In the lab, unstrained BaSe (NaCl structure, Fm-3m) shows a band gap of 3.42 eV (2 K, indirect, X-Gamma). According to HSE06+D3(BJ), BaSe in Fm-3m (on the lattice of SrSe) has a calculated bandgap of 2.55 eV.
According to DFT-r2SCAN, ZnSn3O4 in P4mm has a calculated bandgap of 1.36 eV.
At the GW (G₀W₀@PBE) level, GeC in P63mc (lattice fixed to that of SiC) shows a calculated bandgap of 3.10 eV.
At the DFT (LDA) level, B2 ScAl in Pm-3m ((001) biaxial strain, ε = -2.4%) shows a calculated bandgap of 0.00 eV.
Measurements on SnSeS (alloy, P-3m1) find a band gap of 1.59 eV (nanostructure, diffuse reflectance). According to HSEsol, SnSeS in P1 (-0.5% biaxial strain in the (001) plane) has a calculated bandgap of 1.40 eV.
According to DFT-PBE, Li3Al2 in R-3m ((0001) biaxial strain, ε = +1%) has a calculated bandgap of 0.00 eV.
According to vdW-DF-cx, VHfSSe3 in P3m1 (no spin) has a calculated bandgap of 0.00 eV.
At the HSE06@PBE level, NaNbWO6 in Imma shows a calculated bandgap of 4.61 eV.
Measurements on MgO (Fm-3m) find a band gap of 7.7 eV (rock salt). At the PBE0 level, periclase (MgO) shows a calculated bandgap of 6.96 eV.
At the DFT-PBE level, InSc2N3 in P-3m1 ((0001) biaxial strain, ε = +1.6%) shows a calculated bandgap of 1.13 eV.
At the HSEsol level, ScGaAl2O6 in R3 ((0001) biaxial strain, ε = +1.5%) shows a calculated bandgap of 5.53 eV.
At the DFT-r2SCAN level, W3MoO12 in I4mm (uniaxially strained by -0.8% along [001]) shows a calculated bandgap of 0.68 eV.